{"compound": "Ge", "method": "DFT-PBEsol", "volume [A^3/atom]": 23, "lab value": "volume = 22.63 Å³/atom (298 K, diffraction)"}
{"compound": "TeMo3O12", "space_group": "Pm", "method": "rev-vdW-DF2", "volume [A^3/atom]": 13}